Computed values

With SevenNet-l3i5 (machine-learned potential), we obtain for ordered In₀.₄Ga₀.₆Sb [R3m, no. 160] a GH of 14.97 GPa, a modulus of elasticity (Hill average) of 38.47 GPa, a single-crystal elastic constant C11 of 53.44 GPa, a single-crystal elastic constant C12 of 20.61 GPa, a single-crystal elastic constant C13 of 17.08 GPa and a single-crystal elastic constant C33 of 51.70 GPa. With PET-OMAD-S (machine-learned potential), we obtain for YSc₃InN₅ [Cm, no. 8] a GH of 119.4 GPa and a modulus of elasticity (Hill average) of 294.7 GPa. With SevenNet-0 (machine-learned potential), we obtain for Cd6Se5Te [P3m1] a GH of 11.44 GPa, a modulus of elasticity (Hill average) of 31.45 GPa, a single-crystal elastic constant C11 of 56.81 GPa, a single-crystal elastic constant C12 of 35.90 GPa, a single-crystal elastic constant C13 of 31.20 GPa and a single-crystal elastic constant C33 of 65.61 GPa. Experimentally, AlN (P63mc) has a shear modulus of 131 GPa (ceramic, average over several tests, plate impact tests) and a Young's modulus of 320 GPa (ceramic, hot isostatically pressed). Calculations on AlN [F-43m] with r2SCAN yield a GH of 134.6 GPa, a modulus of elasticity (Hill average) of 333.1 GPa, a single-crystal elastic constant C11 of 310.2 GPa, a single-crystal elastic constant C12 of 161.8 GPa and a single-crystal elastic constant C44 of 200.5 GPa. Experiment gives Sn3N4 (γ, spinel, Fd-3m) a shear modulus of 64 GPa (nanoindentation). Calculations on Sn3N4 [P31c] with MACE-MPA-0 (machine-learned potential) yield a GH of 40.40 GPa, a modulus of elasticity (Hill average) of 108.2 GPa, a single-crystal elastic constant C11 of 166.2 GPa, a single-crystal elastic constant C12 of 85.59 GPa, a single-crystal elastic constant C13 of 81.78 GPa and a single-crystal elastic constant C33 of 180.9 GPa. With rigid-ion Morse (force field), we obtain for Mn₂NiO₃ [P3̄m1, no. 164] a GH of 86.41 GPa, a modulus of elasticity (Hill average) of 216.6 GPa, a single-crystal elastic constant C11 of 259.1 GPa, a single-crystal elastic constant C12 of 91.13 GPa, a single-crystal elastic constant C13 of 88.27 GPa and a single-crystal elastic constant C33 of 264.5 GPa. With r2SCAN, we obtain for löllingite (iron diarsenide) a GH of 127.0 GPa, a modulus of elasticity (Hill average) of 297.3 GPa, a Poisson's ratio (Hill) of 0.171, a polycrystalline P-wave velocity of 6.489 km s⁻¹ and a polycrystalline transverse sound velocity of 4.090 km s⁻¹. Calculations on YGa₂AlN₄ [P2/m, no. 10] (same cell size and shape as YSc₂AlN₄) with LDA yield a GH of 63.36 GPa, a modulus of elasticity (Hill average) of 164.0 GPa, a Poisson's ratio (Hill) of 0.294, a polycrystalline P-wave velocity of 6.123 km s⁻¹ and a polycrystalline transverse sound velocity of 3.307 km s⁻¹. With SevenNet-0+D3(BJ) (machine-learned potential), we obtain for ordered Mg₀.₅Cd₀.₅Te [R3m, no. 160] a GH of 8.85 GPa, a modulus of elasticity (Hill average) of 24.66 GPa, a single-crystal elastic constant C11 of 53.56 GPa, a single-crystal elastic constant C12 of 33.11 GPa, a single-crystal elastic constant C13 of 30.22 GPa and a single-crystal elastic constant C33 of 53.75 GPa. With MACE-MPA-0 (machine-learned potential), we obtain for CaZrTa₂O₈ [C2, no. 5] a GH of 62.26 GPa and a modulus of elasticity (Hill average) of 164.5 GPa. Calculations on Zr₆SiGeO₁₆ [C2, no. 5] with rigid-ion Morse (force field) yield a GH of 116.4 GPa, a modulus of elasticity (Hill average) of 301.6 GPa, a Poisson's ratio (Hill) of 0.296, a polycrystalline P-wave velocity of 8.461 km s⁻¹, a polycrystalline transverse sound velocity of 4.558 km s⁻¹ and a Debye temperature from elastic constants of 677.8 K. Calculations on ordered In₀.₅Sc₀.₅N [P4/mmm, no. 123] with PBE yield a GH of 110.6 GPa, a modulus of elasticity (Hill average) of 274.6 GPa, a single-crystal elastic constant C11 of 353.3 GPa, a single-crystal elastic constant C12 of 65.95 GPa and a single-crystal elastic constant C13 of 120.2 GPa. Calculations on Fe₃CoB₄ [Pm, no. 6] with PET-OMat-S (machine-learned potential) yield a GH of 143.7 GPa and a modulus of elasticity (Hill average) of 364.8 GPa. In the lab, BP (F-43m) shows a shear modulus of 136 GPa, a Young's modulus of 324 GPa and a Poisson's ratio of 0.19. With r2SCAN+rVV10, we obtain for boron monophosphide [P6̄m2, no. 187] a GH of 46.83 GPa, a modulus of elasticity (Hill average) of 115.0 GPa, an energy per atom referenced to the P63/mmc structure of 4.50 meV atom⁻¹ and a Poisson's ratio (Hill) of 0.228. Experiment gives AgInTe2 (I-42d) a transverse speed of sound of 1.504 km/s (polycrystal, 295 K, ultrasonic pulse-echo). Calculations on AgInTe2 [P-4m2] with r2SCAN yield a GH of 14.19 GPa, a modulus of elasticity (Hill average) of 38.17 GPa, an energy per atom referenced to the I4̄2d structure of 9.66 meV atom⁻¹, a Poisson's ratio (Hill) of 0.344 and a polycrystalline transverse sound velocity of 1.560 km s⁻¹. With PET-OMat-S (machine-learned potential), we obtain for Ni₂Ge₃ [P3̄m1, no. 164] a GH of 15.53 GPa, a modulus of elasticity (Hill average) of 44.51 GPa, a single-crystal elastic constant C11 of 126.9 GPa, a single-crystal elastic constant C12 of 98.38 GPa, a single-crystal elastic constant C13 of 98.26 GPa and a single-crystal elastic constant C33 of 159.4 GPa. With MACE-MPA-0 (machine-learned potential), we obtain for MnCoPt₂ [Pmmm, no. 47] a GH of 88.10 GPa, a modulus of elasticity (Hill average) of 231.2 GPa and a highest phonon frequency at q = 0 for the cell used in the calculation of 247.2 cm^-1. When unstrained PbSe (Fm-3m) is measured, the shear modulus is 25.3 GPa (300 K, ultrasonic pulse-echo) and the Poisson's ratio is 0.27 (polycrystal). When unstrained PbSe (clausthalite, Fm-3m) is measured, the Young's modulus is 66.9 GPa. When unstrained PbSe (cubic, Fm-3m) is measured, the C12 is 19 GPa and the C44 is 15.53 GPa (single crystal, 298 K). When unstrained PbSe (rock salt, Fm-3m) is measured, the C11 is 123.7 GPa (298 K). With RPBE, we obtain for lead(II) selenide [Fm3̄m, no. 225] (same cell size and shape as PbS) a GH of 31.17 GPa, a modulus of elasticity (Hill average) of 80.57 GPa, a single-crystal elastic constant C11 of 161.3 GPa, a single-crystal elastic constant C12 of 16.33 GPa, a single-crystal elastic constant C44 of 16.27 GPa and a Poisson's ratio (Hill) of 0.292. Calculations on Sc2PCl3 [P4/mmm] with PET-MAD-S 1.6 (machine-learned potential) yield a GH of 42.86 GPa, a modulus of elasticity (Hill average) of 106.1 GPa, a single-crystal elastic constant C11 of 151.8 GPa, a single-crystal elastic constant C12 of 27.52 GPa, a single-crystal elastic constant C13 of 12.15 GPa and a single-crystal elastic constant C33 of 201.6 GPa. With MACE-MPA-0 (machine-learned potential), we obtain for rock-salt InN [Fm-3m] (on the lattice of ZrN) a GH of 117.8 GPa, a modulus of elasticity (Hill average) of 303.6 GPa, a single-crystal elastic constant C11 of 386.0 GPa, a single-crystal elastic constant C12 of 166.5 GPa, a single-crystal elastic constant C44 of 123.4 GPa and a Poisson's ratio (Hill) of 0.289. With PET-MAD-S 1.6 (machine-learned potential), we obtain for NaYSeTe [R3m, no. 160] a GH of 22.65 GPa, a modulus of elasticity (Hill average) of 55.60 GPa, a single-crystal elastic constant C11 of 75.41 GPa, a single-crystal elastic constant C12 of 18.84 GPa, a single-crystal elastic constant C13 of 18.28 GPa and a single-crystal elastic constant C33 of 49.82 GPa. With PET-OMat-S+D3(BJ) (machine-learned potential), we obtain for PbHgSe₂ [P3m1, no. 156] a GH of 6.83 GPa, a modulus of elasticity (Hill average) of 18.90 GPa, a single-crystal elastic constant C11 of 46.80 GPa, a single-crystal elastic constant C12 of 30.42 GPa, a single-crystal elastic constant C13 of 17.39 GPa and a single-crystal elastic constant C33 of 30.41 GPa. With PET-OMat-S (machine-learned potential), we obtain for In₂GaTlSb₄ [Pm, no. 6] a GH of 17.59 GPa and a modulus of elasticity (Hill average) of 45.54 GPa. Experimentally, Ti (P63/mmc) has a shear modulus of 44.8 GPa (99.0% Ti), a Young's modulus of 117 GPa (hcp), a C11 of 162 GPa (hcp, single crystal), a C12 of 92 GPa (α, hexagonal close-packed, single crystal, 298 K, adiabatic), a C13 of 69 GPa (hcp, single crystal, 298 K) and a C33 of 180.7 GPa (hcp, single crystal, 298 K). With PET-MAD-S 1.6 (machine-learned potential), we obtain for alpha-titanium a GH of 28.64 GPa, a modulus of elasticity (Hill average) of 78.29 GPa, a single-crystal elastic constant C11 of 141.6 GPa, a single-crystal elastic constant C12 of 97.53 GPa, a single-crystal elastic constant C13 of 55.22 GPa and a single-crystal elastic constant C33 of 180.5 GPa.